{"compound": "W2CrMn", "space_group": "Fm-3m", "system": "using the V2CrMn cell parameters", "method": "r2SCAN", "nearest-neighbor distance averaged over all atoms [Å]": 2.489, "mean distance between the tungsten site and the 8 closest atoms [Å]": 2.489}
{"compound": "HI", "space_group": "Fm-3m", "system": "at 1.5 GPa", "method": "r²SCAN-L", "R(589 nm) [%]": 72.67, "real part of the complex refractive index at 589 nm": 3.479, "k at 589 nm": 5.555, "real part of the complex refractive index at 193 nm": 2.391, "k at 193 nm": 0.219}
{"compound": "V2Ni3Pd3", "space_group": "Fmmm", "method": "optB88-vdW", "magnetic moment per atom [μB per atom]": 0.29}
{"compound": "CuPtNi2Al2", "space_group": "Amm2", "system": "uniaxial strain ∥ [001]: +0.8%", "method": "SCAN+rVV10", "electronic density of states near the Fermi level (within about 0.2 eV) [states/eV per atom]": 0.407}
{"compound": "Cd3ZnSe4", "space_group": "R3m", "method": "r2SCAN", "bulk modulus B [GPa]": 54}
{"compound": "Ta3Au", "space_group": "Cmmm", "system": "at 8 GPa", "method": "EAM (force field)", "remark": "doubtful: it relaxed to a cell whose proportions differ from the given one's by over 8%", "average volume per atom [Å^3/atom]": 17.4, "measured": "Ta3Au (Pm-3n) at ambient pressure: volume 17.78 Å³/atom (diffraction)"}
{"compound": "C8H2Cl4O4", "space_group": "C2/m", "system": "at 1.5 GPa", "method": "LDA", "remark": "doubtful", "electron effective mass [mₑ]": 2.16}
{"compound": "Zr3Pd2PtIn3", "space_group": "P-62m", "method": "MACE-MPA-0 (machine-learned potential)", "average volume per atom [Å^3/atom]": 19.9}
{"compound": "Pt3Co4Ni", "space_group": "Pm", "method": "PBEsol", "magnetic moment per atom [μB per atom]": 1.12}
{"compound": "KAuS2", "space_group": "Cmcm", "system": "using the RbAuS2 cell parameters", "method": "r2SCAN", "hole effective mass m_h* harmonically averaged over directions [mₑ]": 1.218}
{"compound": "Mn2CoPt2Pd3", "space_group": "Amm2", "system": "at 5 GPa", "method": "PBEsol", "maximum first-shell bond length around palladium [Å]": 2.743, "volumetric change [%]": -2.488}
{"compound": "Zn2Pt3", "space_group": "R-3m", "method": "r2SCAN", "average volume per atom [Å^3/atom]": 14.8}
{"compound": "Cs2YScS4", "space_group": "P-3m1", "method": "HSE06", "average volume per atom [Å^3/atom]": 27.4}
{"compound": "FeCoSi", "space_group": "P63/mmc", "method": "TM", "magnetic moment per atom [μB per atom]": 0.83}
{"compound": "Hf3TiPt6", "space_group": "Amm2", "system": "ε_biax = +0.5% in the (001) plane", "method": "PBEsol", "average volume per atom [Å^3/atom]": 16.9}
{"compound": "Cu2HgSnSeS2Te", "space_group": "Cm", "method": "PET-OMAD-S (machine-learned potential)", "remark": "without LO-TO splitting", "highest-frequency Γ mode without LO–TO splitting [cm^-1]": 293}
{"compound": "Mo7Rh6", "space_group": "R-3m", "method": "PBEsol", "electronic density of states near the Fermi level (within about 0.4 eV) [states/eV per atom]": 0.886}
{"compound": "Mn2PtPdNi2", "space_group": "P4/mmm", "system": "at 2 GPa", "method": "vdW-DF-cx", "electronic density of states near the Fermi level (within about 0.2 eV) [states/eV per atom]": 1.048, "spin polarization near E_F [%]": -11.91, "largest on-site spin moment [μ_B]": 3.481}
{"compound": "Ba6CaAu", "space_group": "I4/mmm", "method": "PBEsol", "heat of formation [eV per atom]": -0.05}
{"compound": "Mn2STe", "space_group": "I-42d", "method": "r2SCAN", "remark": "not the ground state", "magnetic moment per atom [μB per atom]": 2.50}
{"compound": "Al4NP2As", "space_group": "P3m1", "method": "MACE-MPA-0 (machine-learned potential)", "heat of formation [eV per atom]": -0.58}
{"compound": "SrMg2AgSi", "space_group": "I4mm", "method": "r2SCAN", "average volume per atom [Å^3/atom]": 23.5}
{"compound": "Cd3Hg2SSe4", "space_group": "R3m", "system": "+2% uniaxial strain along [0001]", "method": "PBEsol", "average volume per atom [Å^3/atom]": 28.0}
{"compound": "Mg2LaZnAs3", "space_group": "P63/mmc", "method": "HSE06", "density ρ [g/cm^3]": 4.592, "nearest-neighbor distance averaged over all atoms [Å]": 2.650, "cell parameter a [Å]": 4.264, "lattice parameter c [Å]": 21.94, "average As-site bond length (first coordination sphere) [Å]": 2.609}
{"compound": "CaNiSi2", "space_group": "P63/mmc", "method": "HSE06", "bulk modulus B [GPa]": 87}
{"compound": "TaWIr6", "space_group": "P-6m2", "system": "ε_biax = +2% in the (0001) plane", "method": "BEEF-vdW", "average volume per atom [Å^3/atom]": 15.4}
{"compound": "InAlSb2", "space_group": "R3m", "system": "ε_biax = -2% in the (0001) plane", "method": "PET-OMAD-S (machine-learned potential)", "remark": "without LO-TO splitting", "highest-frequency Γ mode without LO–TO splitting [cm^-1]": 309}
{"compound": "TiFe3Al2", "space_group": "P4/mmm", "system": "-1.2% biaxial strain in the (001) plane", "method": "MS2", "magnetic moment per atom [μB per atom]": 0.24}
{"compound": "C8H6Se2", "space_group": "P21/c", "method": "r²SCAN+D3(BJ)", "shortest C–neighbor distance in the first coordination shell [Å]": 1.078, "maximum first-shell bond length around carbon [Å]": 1.432}
{"compound": "Rb3AlF6", "space_group": "I4/mmm", "method": "r2SCAN", "heat of formation [eV per atom]": -3.36}
{"compound": "ScTiRu", "space_group": "P-62m", "method": "PET-OMat-S (machine-learned potential)", "heat of formation [eV per atom]": -0.38}
{"compound": "W3MoSe4Te4", "space_group": "Pm", "system": "ε_biax = +3% in the (001) plane", "method": "r²SCAN+D3(BJ)", "electronic density of states near the Fermi level (within about 0.4 eV) [states/eV per atom]": 0.292, "strain energy E_s [meV atom⁻¹]": 23.43, "mean in-plane normal stress in the tension-positive convention [GPa]": 4.975}